## 3R-WS<sub>2</sub> in R3m, no. 160, -3% biaxial strain in the (0001) plane
DFT-LDA results
strain energy: 31.86 meV atom⁻¹
direction-averaged in-plane stress σ<sub>ip</sub> (positive for tension): -10.55 GPa

## hafnium titanium oxide Hf<sub>3</sub>TiO<sub>8</sub> in Cmmm, no. 65
GGA-PBEsol results
remark: doubtful
reciprocal of the direction-averaged inverse hole effective mass: 0.697 m0

## beta-NiMn
r2SCAN meta-GGA results
average volume per atom: 12.4 Å³ per atom
lab value: volume 13.23 Å³/atom (diffraction)

## VWCrN3 in P3m1, on the lattice of TaWCrN3
LDA (VWN) results
remark: doubtful: the result may owe much to the strain of another method's geometry
spin polarization P close to the Fermi level: 72.25 %
largest local magnetic moment (spin contribution): 1.459 μB

## hafnium zirconium chloride HfZrCl<sub>8</sub> in P2, no. 3, +1.5% biaxial strain in the (001) plane, other dimensions held
optB88-vdW results
strain energy: 1.663 meV atom⁻¹
direction-averaged in-plane stress σ<sub>ip</sub> (positive for tension): 0.635 GPa

## Sn<sub>2</sub>SbS<sub>2</sub>I<sub>3</sub> in Cmcm, no. 63, +3% biaxial strain in the (010) plane, other dimensions held
rev-vdW-DF2 results
avg. NN distance r<sub>NN</sub>: 2.923 Å
smallest first-neighbour distance of sulfur: 2.627 Å
d<sub>max</sub> from S to its first coordination shell: 2.904 Å

## zinc-blende GaSb
r2SCAN meta-GGA results
melting point: 1090 K
lab value: melting point 985 K (cubic)

## Hf<sub>2</sub>SnSiO<sub>8</sub> in I-4m2, no. 119, +2% biaxial strain in the (100) plane
HSE06@PBE results
calculated bandgap: 4.61 eV

## ZrTaC2 in P4/mmm
GGA-PBEsol results
Debye temperature Θ<sub>D</sub> from the average sound velocity: 651.1 K

## scheelite-type PbWO<sub>4</sub>, at 6 GPa
mBJ results
calculated bandgap: 3.57 eV
lab value: PbWO4 (I41/a) at ambient pressure: optical gap 3.8 eV (Urbach fit of room-temperature absorption edge)

## Sb<sub>2</sub>SeTe<sub>2</sub>, 2D sheet
DFT-LDA results
wavenumber of the lowest-lying optical phonon at the Brillouin zone centre (negative if imaginary): 52.69 cm^-1

## HgZnSSe in R3m, -3.6% uniaxial strain along [0001]
GGA-PBE results
strain energy: 7.959 meV atom⁻¹
uniaxial stress (+ tensile, − compressive): -2.666 GPa

## KTiSSe in Pmm2, no. 25
DFT-LDA results
enthalpy of formation: -1.08 eV/atom

## niobium carbide Nb<sub>2</sub>C in P-3m1, no. 164, at 6 GPa
GGA-PBE results
average volume per atom: 13.8 Å³ per atom

## intermetallic Y₄Pd₄AlBi in P4/m
MACE-MPA-0 (machine-learned potential) results
elastic stiffness c44: 31.29 GPa

## CoFe in Imma, started as C2/m
MEAM (force field) results
relative energy vs. the Imma polymorph: 0.00 meV atom⁻¹